{"formula": "monoclinic Hf₂Zr₂H₇O", "sg": "Pm, #6", "case": "2/2 SL", "xc": "PBE", "remark": "doubtful", "mean density of states in a window of roughly ±0.4 eV centred on EF [states/eV per atom]": 0.289}
{"formula": "orthorhombic PbSi₂Ge₃", "sg": "Imm2, #44", "xc": "PBEsol", "mean density of states in a window of roughly ±0.4 eV centred on EF [states/eV per atom]": 0.099}
{"formula": "tetragonal In₄P₂SbAs", "sg": "P4̄m2, #115", "case": "1/1 SL", "xc": "PET-MAD-S 1.6+D3(BJ) (machine-learned potential)", "elastic stiffness c44 [GPa]": 34.88, "νH": 0.309, "Vickers hardness HV from an empirical formula [GPa]": 3.849, "longitudinal wave speed cL in a polycrystal [km/s]": 4.170, "S-wave velocity of the polycrystalline material [km/s]": 2.193, "θD from elastic constants [K]": 240.1}
{"formula": "MgCdZn2S3Te", "sg": "Pmm2", "case": "2 + 2 superlattice", "xc": "PBE+D3(BJ)", "remark": "doubtful: it includes the strain energy of another functional's geometry", "E_f [eV/atom]": -0.8}
{"formula": "monoclinic Ge₄S₂TeSe", "sg": "Pm, #6", "case": "2/2 SL", "xc": "HSE06@PBE", "computed band gap [eV]": 1.2}
{"formula": "Bi₂S₃", "case": "two-dimensional crystal, bilayer, 0° twist, S over deeper-lying S", "xc": "HSE06+D3(BJ)", "computed band gap [eV]": 1.3}
{"formula": "Pb2Sn2Se2TeS", "sg": "P4/mmm", "case": "1 + 1 superlattice", "xc": "SevenNet-l3i5 (machine-learned potential)", "V/N [Å^3/atom]": 30}
{"formula": "rhombohedral InGaSbBi", "sg": "R3m, #160", "case": "1/1 SL", "xc": "PET-MAD-S 1.6 (machine-learned potential)", "elastic stiffness c44 [GPa]": 19.91, "Γ-point frequency of the computational cell's topmost phonon branch [cm^-1]": 187.3}
{"formula": "monoclinic ZrSnGeSiO₈", "sg": "Pm, #6", "case": "2/2 SL", "xc": "r²SCAN", "remark": "doubtful: it includes the strain energy of another functional's geometry", "E_f [eV/atom]": -2.5}
{"formula": "Bi₂SSe₂", "case": "two-dimensional crystal", "xc": "r2SCAN+rVV10", "valence band maximum below the vacuum level [eV]": 6.2}
{"formula": "hexagonal LaBr₃", "sg": "P6₃/m, #176", "xc": "HSE06@PBE", "computed band gap [eV]": 5.4, "expt.": "band gap = 5.9 eV"}
{"formula": "trigonal Mo₂S₂TeSe", "sg": "P3m1, #156", "case": "2/2 SL", "xc": "PBE+D3(BJ)", "mass density [g/cm3]": 6.622, "mean NN distance [Å]": 2.480, "a [Å]": 3.264, "lattice parameter c [Å]": 25.15, "mean interatomic distance between selenium and its 3 nearest neighbouring atoms [Å]": 2.536, "mean interatomic distance between tellurium and its 3 nearest neighbouring atoms [Å]": 2.706}
{"formula": "tetragonal TaMo", "sg": "P4/nmm, #129", "case": "2/2 SL", "xc": "PET-MAD-S 1.6 (machine-learned potential)", "V/N [Å^3/atom]": 17}
{"formula": "NaBiTe2", "sg": "I41/amd", "xc": "PBEsol", "electron effective mass m* [m_e]": 0.06}
{"formula": "rhombohedral TaHfVC₂", "sg": "R3m, #160", "xc": "PBE", "V/N [Å^3/atom]": 13}
{"formula": "HfZrTi2Ge4", "sg": "Pmm2", "case": "2 + 2 superlattice", "xc": "PBE", "mean density of states in a window of roughly ±0.4 eV centred on EF [states/eV per atom]": 0.540}